First-principles data

[r2SCAN] NbTe4 (P4/mcc): bulk modulus = 38 GPa
[LDA] cubic ordered Al0.75In0.25N (Pm-3m, no. 221): bulk modulus = 248 GPa
[SevenNet-0 (machine-learned potential)] tetragonal ordered Ba0.5Sr0.5PbO3 (P4/mmm, no. 123): bulk modulus = 101 GPa
[PBE] cubic ordered Na0.75Li0.25I (P-43m, no. 215): bulk modulus = 12 GPa
[MACE-MPA-0+D3(BJ) (machine-learned potential)] MgGeO3 (R32): bulk modulus = 173 GPa; vs experiment: MgGeO3 (ilmenite, R-3): bulk modulus = 195 GPa
[PET-MAD-S 1.6 (machine-learned potential)] tetragonal ordered TlBr0.5I0.5 (P4/mmm, no. 123): bulk modulus = 20 GPa
[MACE-MPA-0 (machine-learned potential)] monoclinic HfMoTi2O8 (C2/m, no. 12): bulk modulus = 209 GPa
[PBEsol] cubic Mg4SnN4 (P-43m, no. 215): bulk modulus = 118 GPa
[PBEsol] trigonal Sn2CdSeTe2 (P3m1, no. 156): bulk modulus = 53 GPa
[SevenNet-l3i5 (machine-learned potential)] monoclinic ordered Cd0.5Mg0.5S0.75Se0.25 (Cm, no. 8): bulk modulus = 50 GPa
[PET-MAD-S 1.6 (machine-learned potential)] wurtzite Si0.5Ge0.5 (P6_3mc, no. 186): bulk modulus = 80 GPa
[r2SCAN] tetragonal LaAlGe (I4_1md, no. 109): bulk modulus = 76 GPa